Calculated properties

C3 Ta2 V1 (Immm, orthorhombic), (100) in-plane biaxial strain of +2.4%
functional: PET-MAD-S 1.6 (machine-learned potential)
mean atomic volume: 10.8 Å3/atom

NbW2 (I4/mmm), -1.6% biaxial strain in the (001) plane
functional: PET-MAD-S 1.6 (machine-learned potential)
mean atomic volume: 16.3 Å3/atom

MnV2O6 (manganese metavanadate) (C2/m, monoclinic), pressure: 8 GPa
functional: DFT-LDA
mean atomic volume: 9.7 Å3/atom

Mg6 O12 Te1 W1 (R-3, rhombohedral)
functional: DFT (PBEsol)
mean atomic volume: 11.0 Å3/atom

Hg1 Y1 (R-3m, rhombohedral)
functional: PET-OMat-S (machine-learned potential)
mean atomic volume: 28.1 Å3/atom
lab value: Hg1 Y1 (Pm-3m): volume 24.96 Å³/atom (diffraction)

rock salt cadmium sulphide (Fm-3m, cubic)
functional: DFT (PBEsol)
mean atomic volume: 19.8 Å3/atom
lab value: CdS (F-43m): volume 24.81 Å³/atom (diffraction)

ordered AlAs0.5Sb0.5 (R3m, rhombohedral), (11-20) in-plane biaxial strain of +1%
functional: DFT-LDA
mean atomic volume: 25.9 Å3/atom

PbCaZrHfO6 (F-43m)
functional: SevenNet-0 (machine-learned potential)
mean atomic volume: 14.4 Å3/atom

MnAuNiIn (P-43m)
functional: PET-OMat-S (machine-learned potential)
mean atomic volume: 16.2 Å3/atom

Al2 As3 Ga1 (P-3m1, trigonal)
functional: vdW-DF2
mean atomic volume: 25.1 Å3/atom

ordered TiGa0.5Al0.5 (Cmmm, orthorhombic), uniaxial [010] strain of +1.5%
functional: DFT (PBE)
mean atomic volume: 16.1 Å3/atom

ordered Cd0.5Zn0.5Te (P3m1, trigonal)
functional: r2SCAN meta-GGA
mean atomic volume: 31.6 Å3/atom

K1 La1 Se6 Sn2 (P4/mmm, tetragonal)
functional: DFT (PBEsol)
mean atomic volume: 28.7 Å3/atom

Ge2 Ir1 Pt3 Si2 (Pm, monoclinic)
functional: PET-MAD-S 1.6 (machine-learned potential)
mean atomic volume: 15.5 Å3/atom

InScO3 (Pm-3m)
functional: DFT (PBE)
mean atomic volume: 13.4 Å3/atom

ZrO2 (zirconium dioxide) (Pbcn, orthorhombic)
functional: rigid-ion Morse (force field)
mean atomic volume: 12.6 Å3/atom
lab value: ZrO2 (P21/c): volume 11.88 Å³/atom (diffraction)